SnMgSe2 (P4mm, tetragonal), at 4 gigapascals by PBEsol (remark: doubtful) -> DOS near EF (about ±0.4 eV) 0.175 states/eV per atom
RbAu4Al6 (P-6m2), on the lattice of RbAu4In6 by r2SCAN -> DOS near EF (about ±0.4 eV) 0.329 states/eV per atom
HfZr2N3 (P-3m1, trigonal), (0001)-plane biaxial strain: +2% by vdW-DF -> DOS near EF (about ±0.4 eV) 0.331 states/eV per atom
GaB6P7 (R3m) by r2SCAN (remark: doubtful) -> DOS near EF (about ±0.4 eV) 0.054 states/eV per atom
Nb6AlSiC4 (P-6m2, hexagonal), [11-20]–[1-100] shear strain: +3% by PBEsol -> DOS near EF (about ±0.4 eV) 0.371 states/eV per atom, total energy per atom referenced to zero strain 4.717 meV per atom, shear stress τ 3.777 GPa
Ta2NbN3 (P-6m2, hexagonal) by PBE -> DOS near EF (about ±0.4 eV) 0.269 states/eV per atom
NbAl5 (P-3m1, trigonal) by r2SCAN -> DOS near EF (about ±0.4 eV) 0.444 states/eV per atom
Ta2W3VC6 (Cm, monoclinic), (010)-plane biaxial strain: -1% by r2SCAN -> DOS near EF (about ±0.4 eV) 0.499 states/eV per atom, total energy per atom referenced to zero strain 5.266 meV per atom, mean biaxial stress (tension positive) -7.818 GPa
PdCuSn2 (P-3m1, trigonal) by PBEsol -> DOS near EF (about ±0.4 eV) 0.371 states/eV per atom
Hf3Pt2Si3 (Cmcm, orthorhombic) by PBEsol -> DOS near EF (about ±0.4 eV) 0.404 states/eV per atom
HfNbO4 (I4_1/a, tetragonal) by LAK (remark: doubtful) -> DOS near EF (about ±0.4 eV) 0.616 states/eV per atom
nickelous oxide, 2D sheet by PBEsol -> DOS near EF (about ±0.4 eV) 0.894 states/eV per atom, spin polarization near the Fermi level -38.78 %, maximum phonon frequency at Γ (simulation cell) 603.0 cm^-1, largest atomic spin magnetic moment 0.813 μB
MnS2 (Pnma), +1.6% biaxial strain in the (001) plane by PBEsol -> DOS near EF (about ±0.4 eV) 0.453 states/eV per atom, largest atomic spin magnetic moment 2.178 μB, total energy per atom referenced to zero strain 3.872 meV per atom, mean biaxial stress (tension positive) 2.498 GPa; vs measured: unstrained MnS2 (pyrite, Pa-3): ordered moment 5 μB (for Mn)
CaHfPd7Hg3 (Pm, monoclinic) by PBEsol -> DOS near EF (about ±0.4 eV) 0.383 states/eV per atom
Ta5Ge3 (P6_3/mcm, hexagonal), with the lattice vectors of Ta5Si3 by PBEsol (remark: doubtful) -> DOS near EF (about ±0.4 eV) 0.612 states/eV per atom
Si3CGe2 (Cm), +2% biaxial strain in the (010) plane, other dimensions held by PBEsol -> DOS near EF (about ±0.4 eV) 0.158 states/eV per atom, mean biaxial stress (tension positive) 4.553 GPa
AuAg8In2Sb (Amm2, orthorhombic), (001)-plane biaxial strain: +1.6%, cell clamped out of plane by PBE -> DOS near EF (about ±0.4 eV) 0.319 states/eV per atom, total energy per atom referenced to zero strain 4.769 meV per atom, mean biaxial stress (tension positive) 2.374 GPa
Na4Mn4PAs3 (Pmm2, orthorhombic), treated as non-magnetic by PBEsol -> DOS near EF (about ±0.4 eV) 0.959 states/eV per atom, E − EFM (FM-initialized reference) 173.5 meV per Mn atom
Pt4SSeTe6 (P3m1, trigonal) by optB88-vdW (remark: doubtful) -> DOS near EF (about ±0.4 eV) 0.488 states/eV per atom
W6Cr7 (R-3m), +1.5% biaxial strain in the (0001) plane by PBEsol (remark: doubtful: the average over energy may be far from the value at the Fermi level itself, and can even change the other way) -> DOS near EF (about ±0.4 eV) 1.098 states/eV per atom
Sr3Fe2O5Br2 (I4/mmm, tetragonal) by PBE+D3(BJ) (remark: not the ground state) -> DOS near EF (about ±0.4 eV) 0.329 states/eV per atom, spin polarization near the Fermi level -25.59 %, largest atomic spin magnetic moment 3.011 μB; vs measured: ordered moment 4.08 μB (for Fe, 4 K, neutron powder diffraction)
ZrTa5C6 (P-3m1, trigonal), +2% strain applied along the [11-20] axis by r²SCAN+SOC -> DOS near EF (about ±0.4 eV) 0.288 states/eV per atom
VSi5C6 (P-4m2, tetragonal), at 10 gigapascals by PBE -> DOS near EF (about ±0.4 eV) 0.200 states/eV per atom
RuNi7Si4 (P-3m1, trigonal) by r²SCAN+rVV10 (remark: doubtful: the average over energy may be far from the value at the Fermi level itself, and can even change the other way) -> DOS near EF (about ±0.4 eV) 0.528 states/eV per atom
AuCu5Sn6 (P-3m1, trigonal), (10-10)-plane biaxial strain: -3% by PBEsol -> DOS near EF (about ±0.4 eV) 0.327 states/eV per atom, total energy per atom referenced to zero strain 16.50 meV per atom, mean biaxial stress (tension positive) -4.633 GPa
HfW2TaO8 (P2/m, monoclinic) by PBEsol -> DOS near EF (about ±0.4 eV) 0.477 states/eV per atom
hexagonal copper(II) sulphide by PBEsol -> DOS near EF (about ±0.4 eV) 0.300 states/eV per atom
CoCu (C2/m, monoclinic), R-3m-ordered by PBE -> DOS near EF (about ±0.4 eV) 0.966 states/eV per atom, spin polarization near the Fermi level -64.85 %, largest atomic spin magnetic moment 1.634 μB, energy relative to the ordered Cm structure 3.975 meV per atom
WCr2B3 (C2/m) by PBE+rVV10L -> DOS near EF (about ±0.4 eV) 0.619 states/eV per atom
VCo2NiSi2 (Pmn2_1, orthorhombic), at 6 gigapascals by PBEsol -> DOS near EF (about ±0.4 eV) 0.960 states/eV per atom
Ta4FeS8 (F-43m, cubic) by WC -> DOS near EF (about ±0.4 eV) 0.609 states/eV per atom, spin polarization near the Fermi level -51.38 %, largest atomic spin magnetic moment 3.336 μB
SbVTe4 (Pmn2_1, orthorhombic), (001)-plane biaxial strain: -3% by LDA -> DOS near EF (about ±0.4 eV) 0.685 states/eV per atom